r2SCAN gives SrPbTi2O6 (strontium lead titanium oxide) (P4/mmm) (at 9 GPa) (remark: doubtful) a conduction-band effective mass of 0.64 m₀.

MACE-MPA-0 (machine-learned potential) gives GdNi5 intermetallic (P6/mmm) (+1.5% uniaxial strain along [11-20]) a strain energy per atom of 1.644 meV per atom and a σ_uniaxial (tensile > 0) of 2.533 GPa.

PBEsol gives Sr3Zr2TiO9 (strontium zirconium titanium oxide) (Cmmm) (remark: without LO-TO splitting) an ω_max(Γ) of 823 cm-1.

PET-MAD-S 1.6+D3(BJ) (machine-learned potential) gives TiSiO4 (C2/m) a volume per atom of 9.8 Å3/atom.

LDA predicts that RbAlO2 (rubidium aluminum oxide) (Fd-3m) has a volume per atom of 15.9 Å3/atom. Measurements on it find a volume of 15.47 Å³/atom (diffraction).

PBEsol predicts that HfZrTi2S8 (hafnium zirconium titanium sulfide) (Pm) has a calculated smallest direct gap of 0.414 eV.

GFN1-xTB (tight binding) predicts that Sn7Si (P3m1) (+1.5% biaxial strain in the (0001) plane, other dimensions held) has a strain energy per atom of 6.295 meV per atom and a ⟨σ∥⟩ (tension positive) of 1.996 GPa.

r²SCAN+rVV10 predicts that As2Sb2Se3Te3 (Cm) has a calculated smallest direct gap of 0.187 eV.

PBEsol predicts that PbSiSb2 (P3m1) has a calculated density of 6.258 g/cm³, a mean nearest-neighbour (NN) spacing of 2.769 Å, an a-axis lattice constant of 4.671 Å, a cell length c of 6.722 Å and a mean distance between the Sb site and its first-shell neighbors of 2.710 Å.

WC predicts that B2 MnPt (remark: not the ground state; doubtful) has a near-Fermi-level density of states (DOS, window half-width ≈ 0.2 eV) of 0.739 states/eV per atom, an average electron speed at the Fermi level of 4.074 10⁵ m/s and a spin polarization near EF of -51.47 %.

PBE gives MgBe2P2 (magnesium beryllium phosphide) (P-3m1) (-2.4% uniaxial strain along [11-20]) a total (electronic + ionic) dielectric constant of 17.3.

PET-OMAD-S+D3(BJ) (machine-learned potential) gives YScSi2O7 (C2) (+1% biaxial strain in the (010) plane) a strain energy per atom of 1.965 meV per atom and a ⟨σ∥⟩ (tension positive) of 2.619 GPa.

HSE06 gives SiGe (P-3m1) a calculated smallest direct gap of 0.679 eV.

LDA gives HgZn5Se6 (mercury zinc selenide) (Pm) (+2% biaxial strain in the (001) plane) a conduction-band effective mass of 0.05 m₀.

PBEsol predicts that a sheet of TaWSe4 (tantalum tungsten selenide) (+4.8% uniaxial strain along a shortest lattice vector) has an electron work function of 5.41 eV.

PW91 predicts that HgZn3S4 (P3m1) has a hole conductivity effective mass (directional harmonic mean) of 0.406 m₀.